DFT results

According to r²SCAN, the (010) surface of BaPd2Si (Pnma) has an electron work function of 3.02 eV.

According to r²SCAN+rVV10, the (001) surface of Y₃H₅Se (P4/nmm) has an electron work function of 4.43 eV.

At the r²SCAN level, the (21-30) surface of Ga₃Nb₂Hf₃ (P6₃/mcm) shows an electron work function of 4.19 eV.

According to r²SCAN, the (110) surface of MoSi2-type Pd₂Hf has an electron work function of 4.18 eV.

At the GGA-PBE level, the (331) surface of rock-salt InSe (Fm-3m) shows an electron work function of 4.15 eV. Experimentally, InSe (R3m) has a work function of 4.5 eV ((001) face, XPS secondary-electron cutoff).

At the r²SCAN level, the (115) surface of Al₃AuIr₅Zr (P4/mmm) shows an electron work function of 5.06 eV.

According to GGA-PBE, the (0001) surface of Pt₂CsSi (R-3m) has an electron work function of 1.14 eV.

According to r²SCAN+rVV10, the (331) surface of AlRuSc₂ (Fm-3m) has an electron work function of 3.49 eV.